First-principles data

## zirconium pentatelluride (Cmcm, no. 63)
r2SCAN+D3(BJ) results
a-axis lattice constant: 4.024 Å
b-axis lattice constant: 14.77 Å
c: 13.65 Å
calculated density: 5.969 g/cm3
mean distance to the closest neighbouring atom: 2.884 Å
mean spacing of neighbouring layers: 7.386 Å
lab value: a = 3.96, b = 14.5, c = 13.78 Å (powder X-ray diffraction, on the paper's own axes), density 6.079 g/cm³ (298 K, pycnometry)

## In3TeSeS (Cm, no. 8)
PBE+D3(BJ) results
a-axis lattice constant: 17.09 Å
b-axis lattice constant: 4.087 Å
c: 12.77 Å
calculated density: 5.284 g/cm3
mean distance to the closest neighbouring atom: 2.636 Å
lattice angle β of the conventional cell: 124.8 °

## NbWC (P4/nmm, no. 129), zirconium-on-niobium substitution (Zr_Nb), 1 out of 8
DFT (r2SCAN) results
a-axis lattice constant: 3.230 Å
c: 7.628 Å
doped-site bond distance d_avg, averaged over the 5 nearest neighbours: 2.301 Å
relative change in volume per atom: 1.133 %

## CaCdBr4 (C2/m, no. 12)
PBE+D3(BJ) results
a-axis lattice constant: 12.81 Å
b-axis lattice constant: 4.104 Å
c: 7.079 Å
calculated density: 4.288 g/cm3
mean distance to the closest neighbouring atom: 2.821 Å
lattice angle β of the conventional cell: 100.7 °

## ScInN2 (Pmmn)
DFT (LDA) results
a-axis lattice constant: 3.221 Å
b-axis lattice constant: 4.534 Å
c: 6.355 Å
calculated density: 6.720 g/cm3
mean distance to the closest neighbouring atom: 2.222 Å
average distance from In to its 6 nearest neighbors: 2.294 Å

## KHg2 (Imma, no. 74)
DFT-PBE results
a-axis lattice constant: 5.371 Å
b-axis lattice constant: 8.168 Å
c: 9.422 Å
calculated density: 7.075 g/cm3
mean distance to the closest neighbouring atom: 3.319 Å
minimum interatomic distance: 3.140 Å
lab value: a = 5.16, b = 8.1, c = 8.77 Å (diffraction, on the paper's own axes), density 7.95 g/cm³ (α, KHg2 type, orthorhombic)

## ordered WS0.5Se1.5 (P3m1, no. 156), bromine-on-selenium substitution (Br_Se) (site 3 of 3), x_Br = 16.7%
PBE+D3(BJ) results
a-axis lattice constant: 3.231 Å
c: 12.85 Å
doped-site bond distance d_avg, averaged over the 3 nearest neighbours: 2.706 Å
relative change in volume per atom: 1.042 %

## In7P2As5 (R3m, no. 160), germanium-on-arsenic substitution (Ge_As) (site 2 of 5), x_Ge = 20%
DFT (r2SCAN) results
a-axis lattice constant: 4.260 Å
c: 74.25 Å
doped-site bond distance d_avg, averaged over the 4 nearest neighbours: 2.680 Å
relative change in volume per atom: 0.340 %

## SrMg4Ti (P-6m2, no. 187)
DFT (LDA) results
a-axis lattice constant: 5.852 Å
c: 10.24 Å

## TaNbAsP (Imm2, no. 44), tin-on-arsenic substitution (Sn_As), x_Sn = 11.1%
DFT-PBEsol results
a-axis lattice constant: 3.355 Å
b-axis lattice constant: 3.431 Å
c: 11.45 Å
doped-site bond distance d_avg, averaged over the 6 nearest neighbours: 2.690 Å
relative change in volume per atom: 1.140 %

## PtSTe (P3m1, no. 156), bismuth-on-tellurium substitution (Bi_Te), 1 out of 9
PBE+D3(BJ) results
a-axis lattice constant: 3.842 Å
c: 4.765 Å
doped-site bond distance d_avg, averaged over the 3 nearest neighbours: 2.744 Å
relative change in volume per atom: 0.901 %

## GeHf5N8 (Pm)
DFT-PBEsol results
a-axis lattice constant: 7.975 Å
b-axis lattice constant: 3.470 Å
c: 8.479 Å
lattice angle β of the conventional cell: 116.4 °

## cubic potassium trifluorozincate
DFT (r2SCAN) results
a-axis lattice constant: 4.046 Å
lab value: a = 4.05 Å

## GeSi2O6 (C2, no. 5), aluminum-on-silicon substitution (Al_Si), 1 out of 8
DFT (r2SCAN) results
a-axis lattice constant: 8.686 Å
b-axis lattice constant: 4.952 Å
c: 5.503 Å
doped-site bond distance d_avg, averaged over the 4 nearest neighbours: 1.736 Å
relative change in volume per atom: 1.879 %

## Cd3Hg3Se5Te (P3m1, no. 156), indium-on-mercury substitution (In_Hg) (site 1 of 3), x_In = 11.1%
DFT (r2SCAN) results
a-axis lattice constant: 4.433 Å
c: 21.54 Å
doped-site bond distance d_avg, averaged over the 4 nearest neighbours: 2.750 Å
relative change in volume per atom: 0.824 %

## Heusler FeCo2Ge (Fm-3m, no. 225), nickel-on-cobalt substitution (Ni_Co), 1 out of 16
DFT-PBE results
a-axis lattice constant: 5.736 Å
doped-site bond distance d_avg, averaged over the 8 nearest neighbours: 2.474 Å
relative change in volume per atom: -0.070 %

## lautite (CuAsS), selenium-on-sulfur substitution (Se_S), 1 out of 8
DFT (r2SCAN) results
a-axis lattice constant: 11.39 Å
b-axis lattice constant: 3.787 Å
c: 5.433 Å
doped-site bond distance d_avg, averaged over the 4 nearest neighbours: 2.404 Å
relative change in volume per atom: 1.320 %

## MgGeN2 (P3m1), Ga substituting for Ge, under -0.5% of biaxial strain in the (0001) plane (on the ordered crystal's own axes), 1 in 9
DFT-PBE results
a-axis lattice constant: 3.228 Å
c: 5.436 Å
mean shortest interatomic distance from the doping site: 1.867 Å
relative change in volume per atom: 0.276 %

## Ni4GeSi3 (R3)
DFT-PBEsol results
a-axis lattice constant: 6.363 Å
c: 7.899 Å

## rock-salt LiCl (Fm-3m), Zn substituting for Li, 1 in 27
DFT (r2SCAN) results
a-axis lattice constant: 5.142 Å
doped-site bond distance d_avg, averaged over the 6 nearest neighbours: 2.698 Å
relative change in volume per atom: 1.714 %

## Ru3Cu3Al2 (R-3m)
DFT (LDA) results
a-axis lattice constant: 4.150 Å
c: 19.88 Å

## Ag3Sb (Pmmn), Si substituting for Sb, under +1% of biaxial strain in the (010) plane, 25% Si
DFT-PBE results
a-axis lattice constant: 4.950 Å
b-axis lattice constant: 5.850 Å
c: 5.440 Å
doped-site bond distance d_avg, averaged over the 12 nearest neighbours: 2.962 Å
relative change in volume per atom: -1.955 %

## In3GaSe3S (P3m1, no. 156), cadmium-on-indium substitution (Cd_In) (site 1 of 3), biaxially strained by +3% in the ordered crystal's own (0001) plane, 1 out of 12
PBE+D3(BJ) results
a-axis lattice constant: 4.036 Å
c: 15.95 Å
doped-site bond distance d_avg, averaged over the 4 nearest neighbours: 2.677 Å
relative change in volume per atom: -0.862 %

## Y3ScIn4Al4N12 (P3m1, no. 156), carbon-on-nitrogen substitution (C_N) (site 4 of 6), 1 out of 12
DFT-PBEsol results
a-axis lattice constant: 6.432 Å
c: 7.776 Å
doped-site bond distance d_avg, averaged over the 6 nearest neighbours: 2.317 Å
relative change in volume per atom: 1.021 %